Computed values

VNi7 (Fm-3m) | LDA (remark: doubtful) | volume 10.2 Å³/atom
MgV2O5 (Cmcm), ε_[001] = +2.4%, uniaxial | GGA-PBEsol | volume 12.7 Å³/atom
HgZn2Cd2STe4 (P1), P1-type order, 50% pairs of dissimilar atoms | GGA-PBEsol | volume 29.5 Å³/atom
BiInF6 (P3) | HSE (remark: doubtful: it relaxed to a cell whose proportions differ from the given one's by over 8%) | volume 19.2 Å³/atom
C12H14Cl4N4O2Pt (P-1) | rVV10 | volume 11.0 Å³/atom [experiment: volume = 11.25 Å³/atom (173 K, diffraction)]
Ni3AuSe (Pm-3m) | SOGGA | volume 15.2 Å³/atom
Mg3Lu4Al (P4/mmm), +2.4% biaxial strain parallel to (001) | GGA-PBEsol | volume 24.2 Å³/atom
Ca4SbBr5 (C2/m) | SevenNet-l3i5 (machine-learned potential) | volume 34.5 Å³/atom
Co4AgCu (Amm2) | r²SCAN | volume 12.1 Å³/atom
YPdAu4 (F-43m) | SevenNet-l3i5 (machine-learned potential) | volume 19.8 Å³/atom
VAlF5 (Immm) | r²SCAN | volume 11.9 Å³/atom
MnPdNi (C2/m) | SevenNet-l3i5 (machine-learned potential) (remark: doubtful: it relaxed to a cell whose proportions differ from the given one's by over 8%) | volume 13.0 Å³/atom
V2NbGe2 (P4/mbm) | r²SCAN | volume 14.9 Å³/atom
Cu2ZnGeS4 (Ama2), -2% biaxial strain in the (001) plane | HSE (remark: doubtful: the cell may not be fully relaxed) | volume 18.9 Å³/atom
Co3Ni3Sn2 (R3m) | GGA-PBEsol | volume 12.5 Å³/atom
ScHfMn4 (P4/mmm) | PET-OMat-S (machine-learned potential) | volume 14.1 Å³/atom
Li2TiF6 (P4_2/mnm) | r²SCAN | volume 10.4 Å³/atom [experiment: volume = 10.64 Å³/atom (diffraction)]
Ni4FeGa5 (P4/mmm) | PET-OMat-S (machine-learned potential) | volume 12.3 Å³/atom
MnFeNi6 (P4/mmm) | MACE-MPA-0 (machine-learned potential) | volume 11.3 Å³/atom
Ni2SiO4 spinel, +1% biaxial strain parallel to (001) | MACE-MPA-0 (machine-learned potential) | volume 9.7 Å³/atom [experiment: unstrained Ni2SiO4 (Fd-3m): volume = 9.30 Å³/atom (293 K, diffraction)]
ZrAl3-type Pd3In, +0.5% biaxial strain parallel to (001) | r²SCAN | volume 16.1 Å³/atom
Zr2WSi2 (P4/mbm), +0.8% biaxial strain in the (001) plane | r²SCAN | volume 17.2 Å³/atom
CaCo2Si2 (I4/mmm) | MS0 | volume 14.7 Å³/atom
NaLiZnS2 (P3m1), +1.5% biaxial strain parallel to (0001) | r²SCAN | volume 18.6 Å³/atom
SnCdSSe (Pmmn) | GGA-PBEsol | volume 23.0 Å³/atom
La2Pd2Tl (P4/mbm), P = 3 GPa | MACE-MPA-0 (machine-learned potential) | volume 24.4 Å³/atom
Ni3Ga (I4/mmm) | HSE | volume 11.1 Å³/atom
BaSnF6 (Fm-3m), +0.8% biaxial strain parallel to (111) | HSE | volume 23.8 Å³/atom
Fe6GaTl (P4/mmm), +0.75% biaxial strain parallel to (001) | GGA-PBEsol | volume 12.7 Å³/atom
beta-O (R-3m), +2% biaxial strain in the (0001) plane | SevenNet-0+D3(BJ) (machine-learned potential) (remark: doubtful: it relaxed to a cell whose proportions differ from the given one's by over 8%) | volume 20.1 Å³/atom
CaCdPH (R-3m) | MACE-MPA-0+D3(BJ) (machine-learned potential) | volume 18.4 Å³/atom
Al4Ni3Ag (P-4m2) | r²SCAN | volume 13.2 Å³/atom